DFT results

full-Heusler HfNi<sub>2</sub>Sn (space group Fm-3m) by DFT (PBEsol) (remark: without LO-TO splitting) => ω<sub>max</sub>(Γ) 178 1/cm
Ru2Al3 (space group I4/mmm) by PET-OMAD-S (machine-learned potential) (remark: without LO-TO splitting) => ω<sub>max</sub>(Γ) 391 1/cm
Mo2 P1 Sb1 (space group P-6m2) by DFT (r2SCAN) (remark: without LO-TO splitting) => ω<sub>max</sub>(Γ) 395 1/cm
intermetallic LiPb<sub>2</sub>Sn (space group Fm-3m) by PET-OMat-S (machine-learned potential) (remark: without LO-TO splitting) => ω<sub>max</sub>(Γ) 156 1/cm
Al2 As1 Sb1 (space group P-4m2), at 3 GPa by DFT (PBEsol) (remark: without LO-TO splitting) => ω<sub>max</sub>(Γ) 370 1/cm
magnesium tin nitride (space group R-3m) by PET-OMat-S (machine-learned potential) (remark: without LO-TO splitting) => ω<sub>max</sub>(Γ) 566 1/cm
titanium aluminide (space group I4<sub>1</sub>/amd) by DFT (PBEsol) (remark: without LO-TO splitting) => ω<sub>max</sub>(Γ) 348 1/cm
calcium cadmium phosphide CaCd<sub>2</sub>P<sub>2</sub> (space group P-3m1) by DFT (PBEsol) (remark: without LO-TO splitting) => ω<sub>max</sub>(Γ) 254 1/cm
Al1 B1 P2 (space group P-4m2), -2.25% biaxial strain in the (110) plane, other dimensions held by DFT (LDA) (remark: without LO-TO splitting) => ω<sub>max</sub>(Γ) 707 1/cm
titanium vanadium germanide TiVGe<sub>2</sub> (space group P4/mmm) by DFT (LDA) (remark: without LO-TO splitting) => ω<sub>max</sub>(Γ) 333 1/cm
intermetallic CdAu<sub>3</sub> (space group Pm-3m) by DFT (PBEsol) (remark: without LO-TO splitting) => ω<sub>max</sub>(Γ) 148 1/cm
zinc-blende AlAs (space group F-43m) by r2SCAN+D3(BJ) (remark: without LO-TO splitting) => ω<sub>max</sub>(Γ) 365 1/cm [lab value: highest zone-centre phonon = 363 cm⁻¹ (zinc blende, Raman)]